BEEF-vdW gives Fe₂NiB [I4̄, tetragonal] a net magnetic moment of 1.2 μB/atom.
OFR2 predicts that Pt₃PdGe₄ [Pm, monoclinic] (fixed Pt₃NiGe₄ cell) has a density of states within about 0.2 eV of the Fermi level of 0.254 states/eV per atom.
rev-vdW-DF2 predicts that SbI5 [P-1] (at 6 GPa) has a lattice constant a of 6.877 Å, a lattice constant b of 6.948 Å, a lattice constant c of 9.261 Å, a density of 6.484 g/cm³, a mean distance to the nearest neighbour of 2.897 Å and a mean distance from the Sb site to its 6 nearest neighbours of 2.952 Å.
rMS-RPBEl predicts that CaMoS₄ [I4₁/a, tetragonal] has a mean electron effective mass of 0.85 m_e.
DFT (PBEsol) gives MgCoNi₃O₈ [R3̄m, rhombohedral] (-3% equibiaxial strain in (112̄0)) a computed band gap of 0.0 eV.
r2SCAN meta-GGA gives LiAgSiSSe₂ [P2₁, monoclinic] a volume of 22 Å³/atom.
DFT (PBEsol) predicts that Mg8Pd2Ag4SnSi [C2/m] (at 3 GPa) has a density of states within about 0.4 eV of the Fermi level of 0.283 states/eV per atom.
r2SCAN meta-GGA predicts that L12 FePd₃ (at 2.5 GPa) has a volume of 14 Å³/atom.
DFT-LDA predicts that LiC₂O₂ [C2/m, monoclinic] has a computed band gap of 2.1 eV.
PET-OMat-S (machine-learned potential) gives Ca₂NiSi₃ [P6̄2m, hexagonal] a volume of 20 Å³/atom.
r2SCAN meta-GGA gives W₂VS₅Te [P3m1, trigonal] (fixed W₂ZrS₅Te cell) a density of states within about 0.2 eV of the Fermi level of 0.098 states/eV per atom, a spin polarisation near the Fermi level of 60.62 % and a largest spin moment on one atom of 1.162 μB.
r2SCAN meta-GGA predicts that BaPbCo₂O₆ [P6̄m2, hexagonal] (FM state) has a volume of 13 Å³/atom.
WC gives MnFe₂Al₃ [Cmmm, orthorhombic] (at 2 GPa) a computed band gap of 0.0 eV.
HSE06+D3(BJ) predicts that VPtSe₃Te [Cm, monoclinic] (+2% equibiaxial strain in (100)) has a largest spin moment on one atom of 1.406 μB.
WC predicts that BaPdP₂ [Cmcm, orthorhombic] (remark: doubtful: it includes the strain energy of another functional's geometry) has a formation energy of -0.9 eV/atom.
DFT (PBEsol) gives BaRhO₆I [P312, trigonal] (at 10 GPa) (remark: doubtful: two programs disagree under PBEsol) a computed band gap of 1.1 eV.
SOGGA predicts that tetragonal copper cadmium germanium selenide (uniaxial ε_[110] = +2.4%, ε_⊥ = 0) has an energy relative to the unstrained cell of 4.120 meV/atom and a uniaxial stress, positive in tension of 2.532 GPa.
HSE06+D3 predicts that C₂H₄N₂Se₂ [P2₁/c, monoclinic] (fixed C₂H₄N₂S₂ cell) has a mean distance to the nearest neighbour of 1.206 Å and a mean distance from the Se site to its first shell of neighbours of 1.796 Å.
r2SCAN meta-GGA gives Ga₂Al₅Sb₇ [R3m, rhombohedral] (+2% equibiaxial strain in (0001)) a mean electron effective mass of 0.12 m_e.
r2SCAN meta-GGA predicts that Al2TaC2 [Immm] (at 3 GPa) has a volume of 12 Å³/atom.
r2SCAN meta-GGA predicts that AlZrSc₅Sn [Amm2, orthorhombic] (fixed MgZrSc₅Sn cell) has a density of states within about 0.2 eV of the Fermi level of 1.507 states/eV per atom.
r2SCAN meta-GGA predicts that ScCrC₂ [P4/nmm, tetragonal] has a formation energy of -0.3 eV/atom.
rev-vdW-DF2 gives SnGeSSe [P2₁/m, monoclinic] a formation energy of -0.5 eV/atom.
DFT-LDA gives rhombohedral sodium azide a formation energy of -0.3 eV/atom. Experiment gives it a formation enthalpy of 21.25 kJ/mol (thermochemical measurement).
r2SCAN meta-GGA predicts that chalcopyrite cadmium germanium arsenide (at 2 GPa) has a change in volume of -2.958 %.
r2SCAN meta-GGA predicts that Y3P2Bi [P-3m1] has a density of 5.844 g/cm³, a mean distance to the nearest neighbour of 2.892 Å, a lattice constant a of 4.120 Å, a lattice constant c of 20.78 Å and a mean distance from the P site to its 6 nearest neighbours of 2.860 Å.
EAM (force field) predicts that Pt₂Pd₃ [I4/mmm, tetragonal] has a volume of 15 Å³/atom.
vdW-DF-C09 predicts that AgSnSb [P3m1, trigonal] (+1% equibiaxial strain in (0001)) (remark: doubtful: it relaxed to a cell whose proportions differ from the given one's by over 8%) has a density of states within about 0.2 eV of the Fermi level of 0.505 states/eV per atom, a mean Fermi velocity of 8.974 10⁵ m/s, an energy relative to the unstrained cell of 0.449 meV/atom and a mean in-plane stress, positive in tension of 0.218 GPa.
HSE06 hybrid DFT predicts that AlW5 [C2/m] has a bulk modulus of 277 GPa.
DFT (PBEsol) gives CsGeO₆Cl [P312, trigonal] (+0.8% strain applied along the [112̄0] axis) a computed band gap of 1.8 eV.
PET-OMat-S (machine-learned potential) predicts that SrLa₂Te₂F₄ [I4/mmm, tetragonal] (uniaxial ε_[001] = +2%, ε_⊥ = 0) has an energy relative to the unstrained cell of 2.625 meV/atom and a uniaxial stress, positive in tension of 1.874 GPa.
DFT (PBEsol) predicts that HgZn3S4 [P3m1] (remark: doubtful) has a mean electronic relative permittivity of 7.038 and a long-wavelength refractive index (mean over directions) of 2.653.